DFT results

Pd8Co2PtFe (No. 6)
functional: r²SCAN
volume: 14 Å³/atom

MnCo (Cmcm)
functional: r²SCAN
volume: 10 Å³/atom

Si2Ge2N4SO (No. 8), superlattice with 1/1 periodicity
functional: PBEsol
volume: 14 Å³/atom

PbHfO3 (Amm2)
functional: PBEsol
volume: 14 Å³/atom
observed: PbHfO3 (Pbam): volume 14.10 Å³/atom (100 K, diffraction)